DFT (r2SCAN) gives the Sr-Ni-Ir-Ga compound SrNi<sub>2</sub>IrGa<sub>4</sub> (R-3m, rhombohedral) a volume of 17 Å³/atom.
DFT (r2SCAN) gives the Ni-Au-Zn compound Ni<sub>2</sub>AuZn<sub>4</sub> (I4/mmm, tetragonal) a volume of 14 Å³/atom.
Experiment gives Ni3ZnB2 (C2/m) a volume of 9.49 Å³/atom (293 K, diffraction). DFT (r2SCAN) gives Ni3ZnB2 (No. 12) a volume of 9 Å³/atom.
r2SCAN+U gives the copper iron vanadium oxide CuFe<sub>2</sub>V<sub>3</sub>O<sub>12</sub> (P-1, triclinic) a volume of 13 Å³/atom.
DFT (r2SCAN) predicts that the Mg-Ag-Zn-Al compound MgAgZnAl<sub>2</sub> (I4mm, tetragonal) has a volume of 18 Å³/atom.
r2SCAN+rVV10 gives the Ba-Ag-Bi compound BaAg<sub>2</sub>Bi<sub>2</sub> (P4/nmm, tetragonal) a volume of 29 Å³/atom.
DFT (r2SCAN) gives As<sub>2</sub>Pd<sub>8</sub>S (C2/m, monoclinic) a volume of 15 Å³/atom.
DFT (r2SCAN) predicts that Ni2Pt8Au (C2/m) has a volume of 15 Å³/atom.
r2SCAN+rVV10 predicts that Fr2P2S6 (Immm) has a volume of 31 Å³/atom.
DFT (r2SCAN) gives NaPd5As2 (Immm) a volume of 17 Å³/atom.
DFT (r2SCAN) gives the rubidium cobalt hydride Rb<sub>2</sub>CoH<sub>5</sub> (P4/mmm, tetragonal) a volume of 16 Å³/atom.
DFT (r2SCAN) predicts that Rh5Sn (Cmmm) has a volume of 15 Å³/atom.